| Crystal | Symmetry | System | Functional | Remark | Result | measured |
|---|---|---|---|---|---|---|
| CsOsF6 | R-3m | - | DFT (r2SCAN) | - | G_Hill 5.78 GPa; Hill-averaged Young's modulus 15.63 GPa; C11 36.75 GPa; C12 14.34 GPa; C13 5.56 GPa; C33 34.98 GPa | - |
| K6ZnCdH10 | I-42m, #121 | +2% biaxial strain in the (001) plane | DFT (r2SCAN) | - | conduction-band effective mass 0.63 m₀ | - |
| Ba2La2O5 | P2_1/c, #14 | +1.5% biaxial strain in the (001) plane | DFT (r2SCAN) | - | a-axis length 7.399 angstrom; b 7.263 angstrom; cell parameter along the c axis 7.035 angstrom; crystallographic density D_x 6.330 g/cm^3; mean nearest-neighbour distance 2.418 angstrom; minimum distance from La to its nearest neighbors 2.261 angstrom | - |
| W3ReO12 | I4mm, #107 | - | SCAN | doubtful | 589 nm extinction coefficient 0.113 | - |
| Cr2NiAg | P4/mmm, #123 | - | DFT (LDA) | - | total magnetic moment per atom 0.00 μ_B/atom | - |
| C11H17NO3 | P1, #1 | at 4 GPa | rVV10 | - | mean atomic volume 7.0 Å3/atom | C11H17NO3 (P1) at ambient pressure: volume 8.79 Å³/atom (150 K, diffraction) |
| Au6InSn | P-6m2, #187 | - | DFT (r2SCAN) | - | 193 nm extinction coefficient 1.688 | - |
| ordered CuI0.75Cl0.25 | P-43m, #215 | -0.5% biaxial strain in the (001) plane | optB88-vdW | - | harmonic average of the effective mass of holes over crystal directions 0.486 m₀ | - |
| C14H18Ag2Cl4N2 | C2/m, #12 | - | PBEsol+D3(BJ) | doubtful: it includes the strain energy of another functional's geometry | E_f -0.14 eV per atom | - |
| Be8CoIrAl2 | P-4m2, #115 | - | DFT (LDA) | - | calculated E_g^dir 0.640 eV | - |
| Na6AsPS8 | Pm, #6 | -1% uniaxial strain along [001] | vdW-DF-cx | doubtful | conduction-band effective mass 1.98 m₀ | - |
| Ni2CuAl | P2/m, #10 | - | OFR2 | - | calculated VBM–CBM gap 0.00 eV | - |
| BaPdAgBiSb | Pma2, #28 | at 1.5 GPa | PET-OMat-S (machine-learned potential) | - | mean atomic volume 26.6 Å3/atom | - |
| NaCu2VS4 | P-42m | +2.4% uniaxial strain along [110] | DFT (PBEsol) | - | mean atomic volume 24.4 Å3/atom | - |
| V2Al | Cmcm | - | RPA@r²SCAN | - | E_f -0.18 eV per atom | - |
| Hf6Bi2As | P-62m | on the lattice of Hf6Sb2As | rev-vdW-DF2 | - | DOS near E_F (about ±0.2 eV) 0.692 states/eV per atom | - |